According to revPBE, the zinc tantalum oxide Zn4Ta2O9 (P-3c1) ((10-10) biaxial strain, ε_∥ = +3%, ε_⊥ = 0) has a calculated direct gap E_g,dir of 3.359 eV. At the DFT-r2SCAN level, Pb2ZrSnO6 (Amm2) (-2% biaxial strain in the (001) plane) shows a calculated direct gap E_g,dir of 2.774 eV. According to DFT (LDA), a nanosheet of cadmium tin chloride CdSnCl6 has a calculated direct gap E_g,dir of 2.831 eV. According to r2SCAN0, GaAlSb2 (P-4m2) (remark: doubtful: the step to a band edge, which was taken from another method's bands, may not hold here) has a calculated direct gap E_g,dir of 1.826 eV. According to PBEsol+D3, RbZn2BO3Cl2 (R32) has a calculated direct gap E_g,dir of 4.186 eV. According to B3LYP, the gallium aluminum arsenide Ga2AlAs3 (Imm2) ([010] axis strained by +3%, remaining dimensions unchanged) has a calculated direct gap E_g,dir of 1.717 eV. At the DFT-PBE level, ordered In0.25Ga0.75P (P3m1) shows a calculated direct gap E_g,dir of 0.721 eV. At the DFT-PBEsol level, LuY2O4Cl (P4/mmm) shows a calculated direct gap E_g,dir of 1.978 eV. According to HSE06@PBE, the barium lead tin oxide BaPbSn2O6 (P4/mmm) has a calculated direct gap E_g,dir of 3.110 eV. At the DFT-PBE level, the barium sulfide BaS2 (C2/c) (shear strain of +6.75% between the [100] and [010] directions) shows a calculated direct gap E_g,dir of 1.551 eV. Experiment gives unstrained LaAlO3 (R-3c) a band gap of 5.6 eV (single crystal, optical measurement). At the HSE06@PBE level, cubic LaAlO3 ((111) biaxial strain, ε_∥ = +2%, ε_⊥ = 0) shows a calculated direct gap E_g,dir of 5.200 eV. According to GW (G₀W₀@PBE), HfZrTiSiO8 (I-4m2) (+1% biaxial strain in the (110) plane) has a calculated direct gap E_g,dir of 5.761 eV. In experiments on SiC (3C, F-43m), the smallest direct gap is 6.0 eV (298 K). According to PBE+rVV10L, 24R-SiC has a calculated direct gap E_g,dir of 2.778 eV. According to DFT (LDA), Al2B4N5P (P3m1) (at 1.5 GPa) has a calculated direct gap E_g,dir of 0.505 eV. At the PBE+D3(BJ) level, ordered WSe1.25Te0.75 (Cm) shows a calculated direct gap E_g,dir of 0.916 eV. At the DFT-PBE level, the yttrium scandium aluminum nitride YSc2AlN4 (I4/mmm) (at 6 GPa) shows a calculated direct gap E_g,dir of 0.340 eV. According to DFT-PBEsol, a nanosheet of Al4TeSeS2 has a calculated direct gap E_g,dir of 1.197 eV. At the DFT-PBE level, Al3P2As (P3m1) shows a calculated direct gap E_g,dir of 2.538 eV. According to GW (G₀W₀@PBE), Tl3AsS3 (R3m) (+1% biaxial strain in the (11-20) plane) has a calculated direct gap E_g,dir of 1.379 eV. Experimentally, unstrained LiNbO3 (R3c) has a smallest direct gap of 3.9 eV (single crystal, 298 K, direct transition). According to r2SCAN+D3(BJ), ilmenite-type LiNbO3 (-1.2% (0001) biaxial strain) has a calculated direct gap E_g,dir of 4.432 eV. At the revTPSS level, SnPbSeTe (R3m) ([0001] axis strained uniaxially by -1.2%) shows a calculated direct gap E_g,dir of 0.168 eV. At the DFT-PBE level, ordered Ge0.25Si0.75O2 (P-4) (+1.6% (001) biaxial strain) shows a calculated direct gap E_g,dir of 5.571 eV. At the HSE06@PBE level, WSTe (R3m) shows a calculated direct gap E_g,dir of 2.071 eV. According to DFT-PBEsol, Al3NP2 (P3m1) (remark: doubtful: the gap is so narrow that the bands may be crossed or inverted) has a calculated direct gap E_g,dir of 0.022 eV.